{"formula": "CsCl-type HgMn", "sg": "Pm-3m", "xc": "RPBE", "energy of formation [eV per atom]": -0.07, "experiment": "formation enthalpy -1 kcal/mol"}
{"formula": "NaNiGe2O6", "sg": "C2/c", "xc": "DFT-r2SCAN", "largest spin moment on one atom [μB]": 1.160}
{"formula": "ZnGeO3 ilmenite", "xc": "GW (G₀W₀@PBE)", "calculated band gap [eV]": 4.31}
{"formula": "CuIn", "sg": "P4/mmm", "case": "same cell size and shape as AgIn", "xc": "DFT-PBE", "mean distance to the nearest neighbour [Å]": 3.077, "mean distance from the Cu site to its 12 nearest neighbours [Å]": 3.104}
{"formula": "WZ GaAs", "case": "-1.6% [1-100] uniaxial strain", "xc": "Tersoff (force field)", "lowest optical phonon at the zone centre (negative if imaginary) [cm⁻¹]": 93.38}
{"formula": "antiperovskite Mn4N", "xc": "DFT-PBE", "remark": "doubtful", "lattice constant a [Å]": 3.739, "density [g/cm³]": 7.424, "mean distance to the nearest neighbour [Å]": 2.025, "experiment": "a = 3.865 Å (powder, X-ray diffraction), density 6.789 g/cm³ (X-ray density)"}
{"formula": "Mg2SSe", "sg": "P-4m2", "xc": "DFT-PBE", "energy of formation [eV per atom]": -1.35}
{"formula": "Hf3Zr3O2", "sg": "C2", "case": "+2% biaxial strain in (001), no Poisson relaxation", "xc": "SevenNet-l3i5 (machine-learned potential)", "energy relative to the unstrained cell [meV/atom]": 11.97, "mean in-plane stress, positive in tension [GPa]": 5.042}
{"formula": "IrAl2", "sg": "P4/mmm", "case": "+1.5% [110] uniaxial strain", "xc": "MACE-MPA-0 (machine-learned potential)", "remark": "without LO-TO splitting", "top optical phonon [cm⁻¹]": 361}
{"formula": "Pb2TiSnO6", "sg": "Pmm2", "case": "sheared by +2.25% between the [100] and [001] axes", "xc": "DFT-PBEsol", "remark": "doubtful", "mean electron mass [electron masses]": 0.68}
{"formula": "YSc2GaN4", "sg": "C2/m", "xc": "DFT-PBEsol", "density [g/cm³]": 5.429, "mean distance to the nearest neighbour [Å]": 2.214, "lattice constant a [Å]": 10.61, "lattice constant b [Å]": 3.197, "lattice constant c [Å]": 5.552, "β of the conventional cell [°]": 98.56}
{"formula": "Li2MgBi", "sg": "P4/mmm", "xc": "DFT-r2SCAN", "volume [Å³ per atom]": 20.9}